With PBE+D3, we obtain for the point defect B_Si (next to 4 N) in N-melilite La2Si3N4O3 (with 16.7% boron) a calculated largest gap near E_F of 2.475 eV and a calculated E_LUMO − E_HOMO of 0.000 eV.

Calculations on a sheet of Pd3P2S8 (space group P-3m1) (1 layer) with HSE06@PBE yield a CBM depth below vacuum of 4.38 eV.

In experiments on TiMgO3 (R-3), the formation enthalpy is -3.2597 eV/atom (298.15 K, solution calorimetry). With DFT-PBE, we obtain for geikielite (TiMgO3) an E_f of -2.93 eV atom⁻¹.

With DFT-r2SCAN, we obtain for a (0001)-oriented surface of Ru3Mo (space group #194) (d_slab = 8.6 Å) an average DOS within approximately ±0.2 eV of the Fermi level of 0.969 states/eV per atom.

Calculations on the neutral point defect V_Se (site 4 of 4) in ordered Hf0.75Zr0.25Se2 (space group #10) (supercell size: 24 atoms, reference: pure elements) with DFT (LDA) (remark: doubtful: it includes the strain energy of another functional's geometry) yield a formation enthalpy of 3.76 eV.

With AM05, we obtain for Ge3SnSi2N8 (space group Pm) (remark: doubtful: it includes the strain energy of another functional's geometry) a mixing enthalpy with respect to P-6 Ge3Si3N8 and P-6 Ge3Sn3N8 of 57.39 meV atom⁻¹.

Calculations on the (110) surface of rock-salt InN (space group Fm-3m) (6.6 Å film) with DFT-r2SCAN yield a work function φ of 4.57 eV.

With DFT (LDA), we obtain for ZnCd4MgSeS5 (space group #6) a hole conductivity effective mass (directional harmonic mean) of 0.339 m₀ and a mixing enthalpy with respect to Pm MgCd4ZnSe6 and Pm MgCd4ZnS6 of 11.84 meV atom⁻¹.

In the lab, FeLaGe3 (I4mm) shows a volume of 19.01 Å³/atom (295 K, diffraction). Calculations on FeLaGe3 (space group #107) with SevenNet-0 (machine-learned potential) yield an average volume per atom of 19.1 Å3/atom.

With DFT-r2SCAN, we obtain for a (010)-oriented surface of HgCd5S6 (space group #8) (d_slab = 6.3 Å) a CBM depth below vacuum of 4.07 eV.

Calculations on a neutral Ge-on-Si antisite in SiGe7 (space group P3m1) (72-atom cell) with GFN1-xTB (tight binding) yield a calculated E_LUMO − E_HOMO of 0.060 eV.

With DFT (LDA), we obtain for a (010)-oriented surface of ordered Ga0.6Al0.4P (space group #8) (d_slab = 7.7 Å) a surface energy σ of 1.03 J/m2.